| formula | space group | system | functional | volume [Å^3/atom] | experiment |
|---|---|---|---|---|---|
| AlGd3 | Pm-3m, no. 221 | - | DFT (r2SCAN) | 27.8 | - |
| praseodymium gallium garnet (Ga5Pr3O12) | - | - | DFT (r2SCAN) | 12.5 | - |
| orthorhombic magnesium germanium nitride | - | - | r2SCAN+rVV10 | 11.7 | - |
| Nb3BiO9 | P21, no. 4 | NSP calculation | r2SCANh | 13.0 | - |
| Al7CuSr2 | P4mm, no. 99 | - | r2SCAN+rVV10 | 20.9 | - |
| Hf3Li4S8 | R-3m, no. 166 | - | r2SCAN+rVV10 | 18.5 | - |
| GaK3S3 | P21/c, no. 14 | - | DFT (r2SCAN) | 28.8 | - |
| UReB3 | P63/mmc | - | DFT (r2SCAN) | 11.3 | volume = 11.40 Å³/atom (diffraction) |
| chalcopyrite-type BeSiP2 | - | - | DFT (r2SCAN) | 16.7 | - |
| GaKTe2 | I-42d, no. 122 | - | r2SCAN+rVV10 | 35.2 | - |
| AgTc2Ti3 | P4/mmm, no. 123 | - | r2SCAN+rVV10 | 15.5 | - |
| Sc2W3Al2Si2 | Pnma | - | DFT (r2SCAN) | 16.2 | - |
| Ti2CdO5 | Cmcm, no. 63 | - | DFT (r2SCAN) | 12.4 | - |
| ordered CaSe0.25S0.75 | Pm-3m, no. 221 | - | DFT (r2SCAN) | 23.9 | - |
| Nb5ZrC5 | C2/m, no. 12 | - | DFT (r2SCAN) | 12.4 | - |
| Rb16K7BaRh8Cl48 | Cm | - | HSEsol | 32.4 | - |
| CdAg2GeTe3Se | Cm, no. 8 | - | HSE06+D3 | 29.1 | - |
| Cd3Hg8CuTe12 | P1, no. 1 | - | r2SCAN+rVV10 | 33.6 | - |
| Sn4Ni15V | P4/mmm, no. 123 | - | DFT (r2SCAN) | 12.2 | - |
| C2H2N6 | P21/c, no. 14 | - | r2SCAN+rVV10 | 11.3 | - |
| BiAg3Te4 | C2/m, no. 12 | - | r2SCAN+rVV10 | 27.3 | - |
| W7VSr24O48 | P-1, no. 2 | - | r2SCANh | 14.1 | - |
| cubic NbBaO3 | - | - | DFT (r2SCAN) | 13.8 | volume = 13.18 Å³/atom (diffraction) |
| zirconium dodecaboride | Fm-3m, no. 225 | - | DFT (PBEsol) | 7.7 | volume = 7.81 Å³/atom (140 K, diffraction) |
| TlScS2 | R-3m | - | hybrid DFT (HSE06) | 23.3 | - |
| ZnGeAsP | I212121, no. 24 | - | DFT (r2SCAN) | 21.2 | - |
| TcTa7Ba8O16N8 | P4mm, no. 99 | - | DFT (r2SCAN) | 14.2 | - |
| PdPt2Te6 | P-31m | - | r2SCAN+rVV10 | 24.8 | - |
| LuCuO2 | R-3m | - | hybrid DFT (HSE06) | 14.7 | - |
| CrZrTe4 | P2/m | - | rev-vdW-DF2 | 27.7 | - |
| AlMg2CuSe4 | I-42m, no. 121 | - | hybrid DFT (HSE06) | 24.1 | - |
| Co7Si16As | Fm-3m, no. 225 | - | DFT (r2SCAN) | 13.0 | - |